Calculations on Ti2WNbRu4 in Pmmm with PET-MAD-S 1.6 (machine-learned potential) yield a K0 of 194 GPa.
Calculations on GaSb2P3 in No. 119 with GGA-PBE yield a density ρ of 4.337 g/cm3, an average nearest-neighbor distance of 2.538 Å, an a-axis length of 3.890 Å, a unit-cell parameter c of 20.56 Å and a mean distance d_avg of the 4 nearest atoms from the Sb site of 2.705 Å.
Calculations on ordered Hg0.25Mg0.75S0.75Se0.25 in No. 156 with PW91 yield a V/N of 24.8 Å³/atom.
With MACE-MPA-0 (machine-learned potential), we obtain for Ga3In4P2As5 in No. 160 ((0001) biaxial strain, ε = -1.2%) an energy difference ΔE with respect to the unstrained lattice of 2.737 meV per atom and a mean in-plane normal stress in the tension-positive convention of -1.405 GPa.
Calculations on Pt8In2Te in P4/mmm with SevenNet-0 (machine-learned potential) yield a formation enthalpy of -0.30 eV per atom.
Calculations on Ga2Pt4FeRe in No. 166 with PET-OMat-S (machine-learned potential) yield a lowest optical phonon frequency at Γ (imaginary shown as negative) of 16.20 cm-1.
With GGA-PBEsol, we obtain for AlInO3 in No. 194 a V/N of 10.9 Å³/atom.
Calculations on diamond (carbon) ((001) biaxial strain, ε = +1.2%) with r²SCAN yield a theoretical direct band gap of 5.543 eV. In experiments on unstrained C (diamond, Fd-3m), the smallest direct gap is 7.4 eV (single crystal, 300 K, type IIa, optical).
Calculations on a two-dimensional (2D) nanosheet of Pt2SnS6 with GGA-PBEsol yield an E_vac − E_CBM of 4.36 eV.
Calculations on In3Al2NP4 in R3m with PET-OMAD-S (machine-learned potential) yield a Hill-averaged shear modulus GH of 35.25 GPa, a Young's modulus (Voigt–Reuss–Hill average) of 92.04 GPa, a polycrystalline Poisson's ratio ν (Hill average) of 0.305, an empirically predicted hardness HV of 5.323 GPa, a polycrystalline P-wave velocity of 5.472 km/s and a transverse acoustic velocity vT in polycrystalline form of 2.896 km/s.
Calculations on zincblende Si0.5Ge0.5 (under 4 GPa pressure) with PET-OMat-S (machine-learned potential) yield a V/N of 20.9 Å³/atom.
Calculations on CSi2O6 in No. 5 with GW (G0W0 from PBE) yield a theoretical E_gap of 9.33 eV.
With r²SCAN+D3(BJ), we obtain for Ca2OsGaO6 in Fm-3m (remark: not the ground state; doubtful: it includes the strain energy of another functional's geometry) a formation enthalpy of -2.25 eV per atom.
Calculations on CrYGe3 in No. 194 (ferromagnetic (0001) planes stacked antiferromagnetically) with optB88-vdW yield a net magnetic moment μ of 0.00 μB/atom.
Calculations on Ga2In5PAs6 in No. 160 with GGA-PBEsol yield an a-axis length of 4.200 Å, a unit-cell parameter c of 72.15 Å, a density ρ of 5.396 g/cm3, an average nearest-neighbor distance of 2.545 Å, a shortest center-to-vertex distance in the As coordination polyhedron of 2.452 Å and a maximum first-shell bond length around arsenic of 2.639 Å.
Calculations on Nb2CGa MAX phase in No. 194 with AM05 yield an electronic density of states near the Fermi level (within about 0.2 eV) of 0.428 states/eV per atom.
Calculations on B19 PdTi with PET-MAD-S 1.6 (machine-learned potential) (remark: without LO-TO splitting) yield an ω_max(Γ) of 245 cm-1.
With HSE, we obtain for Hf2ZrO6 in P-3m1 a theoretical E_gap of 5.28 eV.
Calculations on PbBi2ZrO6 in R3 with PW91 yield a reciprocal of the direction-averaged inverse hole effective mass of 0.835 m_0.
Calculations on a two-dimensional (2D) nanosheet of gallium(II) sulfide (GaS) with PBE+D3 yield an E_vac − E_CBM of 3.84 eV.
With r²SCAN, we obtain for hcp silver ((11-20) biaxial strain, ε = -1.5%) an a-axis length of 2.890 Å, a density ρ of 10.45 g/cm3 and a (11-20) out-of-plane strain of 1.712 %. When unstrained Ag (Fm-3m) is measured, the density is 10.492 g/cm³ (293 K, annealed). When unstrained Ag (P63/mmc) is measured, a = 2.93, c = 4.79 Å (diffraction).
With GGA-PBE, we obtain for Ag3AsSe4 in No. 121 a V/N of 26.9 Å³/atom.
With PET-OMat-S (machine-learned potential), we obtain for MnRhNiSn in F-43m (+3% biaxial strain in the (111) plane) a V/N of 15.4 Å³/atom.
Calculations on Ti3NbO8 in No. 12 ((001) biaxial strain, ε = +1.2%) with GGA-PBEsol (remark: doubtful) yield an electronic density of states near the Fermi level (within about 0.4 eV) of 0.361 states/eV per atom.
Calculations on InMn5O7 in No. 194 with PBE+U yield a V/N of 13.4 Å³/atom.
With SevenNet-l3i5 (machine-learned potential), we obtain for AlNiRu2 in No. 225 a V/N of 13.0 Å³/atom.
With GGA-PBE, we obtain for HfSi6C4Ge3 in No. 160 a formation enthalpy of 0.09 eV per atom.
With GGA-PBE, we obtain for MnCuSb in No. 119 (uniaxial strain ε = -2% along [110]) an electronic density of states near the Fermi level (within about 0.4 eV) of 0.379 states/eV per atom, a largest on-site spin moment of 3.937 μ_B, an energy difference ΔE with respect to the unstrained lattice of 1.158 meV per atom and an axial stress under uniaxial loading (tensile positive) of -1.082 GPa. In experiments on unstrained MnCuSb (cubic, F-43m), the ordered moment is 3.9 μB (for Mn, 4.2 K).
Calculations on B1 calcium sulfide with WC yield a reciprocal of the direction-averaged inverse hole effective mass of 0.487 m_0.
With HSE06@PBE, we obtain for ordered LuTa0.5Nb0.5O4 in No. 5 a theoretical direct band gap of 5.835 eV.
With GFN1-xTB (tight binding), we obtain for β-Si3N4 in P63/m (-1% biaxial strain in the (0001) plane) a conduction-band effective mass of 1.30 m_0. Measurements on Si3N4 (amorphous) find an electron mass of 0.5 m_e (film, approximate value).
Calculations on ordered PbGe0.25Sn0.75 in No. 3 with GGA-PBEsol yield a V/N of 36.0 Å³/atom.